Simulation summary

r2SCAN gives Ta$_3$Te$_4$ (P6$_3$/m, hexagonal) a density of states within about 0.4 eV of the Fermi level of 0.344 states/eV per atom.
PET-OMat-S (machine-learned potential) predicts that ordered Sc$_{0.5}$In$_{0.5}$N (P$\bar{3}$m1, trigonal) has a bulk modulus of 177 GPa.
vdW-DF-C09 predicts that In$_3$GaSbBi$_3$ (Pmm2, orthorhombic) (-1% uniaxial strain along [100]) (remark: doubtful) has a density of states within about 0.2 eV of the Fermi level of 0.304 states/eV per atom.
MACE-MPA-0 (machine-learned potential) gives φ-AgIn2 (I4/mcm) (+3.6% biaxial strain in the (100) plane) an energy relative to the unstrained cell of 7.896 meV/atom and a mean in-plane stress, positive in tension of 1.402 GPa.
HSEsol gives InGaSbAs (P3m1, trigonal) a calculated band gap of 0.00 eV.
optB86b-vdW gives Li2RhAlO4 (P-3m1) a volume of 10.8 Å³/atom.
r2SCAN predicts that Li2F (P-3m1) (on the lattice of Ag2F) has a density of states within about 0.2 eV of the Fermi level of 0.131 states/eV per atom.
MACE-MPA-0 (machine-learned potential) predicts that Ti$_2$NiSi$_6$ (Immm, orthorhombic) has a bulk modulus of 125 GPa.
r2SCAN predicts that Ba$_3$MnRhO$_6$ (C2/c, monoclinic) has a calculated gap between filled and empty bands at the mesh's k-points, which can be wider than the band gap (0 if under 0.1 eV) of 0.92 eV.
r²SCAN+rVV10 predicts that moncheite (platinum ditelluride) has a volume of 25.0 Å³/atom. Experimentally, it has a volume of 24.43 Å³/atom (diffraction).
PBE gives ordered ZnS$_{0.8}$Se$_{0.2}$ (R3m, rhombohedral) a volume of 20.9 Å³/atom.
PBEsol predicts that Nb$_2$WTaO$_8$ (Pmmm, orthorhombic) (on the lattice of Nb2WVO8) has a mean distance to the nearest neighbour of 1.971 Å and a mean distance from the Ta site to its 6 nearest neighbours of 2.013 Å.
PBE+D4 gives NaAlTe$_2$ (I4/mcm, tetragonal) a mean electron mass of 0.28 m_e.
PBE gives alpha-cesium lead iodide a shear modulus (Hill average) of 6.60 GPa, a Young's modulus (Hill average) of 17.25 GPa, an elastic constant C11 of 35.12 GPa, an elastic constant C12 of 4.72 GPa and an elastic constant C44 of 3.48 GPa.
revPBE gives NaLiTaNbO$_6$ (R3, rhombohedral) (+3% biaxial strain in the (11-20) plane, other dimensions held) a calculated band gap of 3.06 eV.
r2SCAN gives In$_3$BP$_2$As$_2$ (Pmm2, orthorhombic) an energy of formation of -0.14 eV/atom.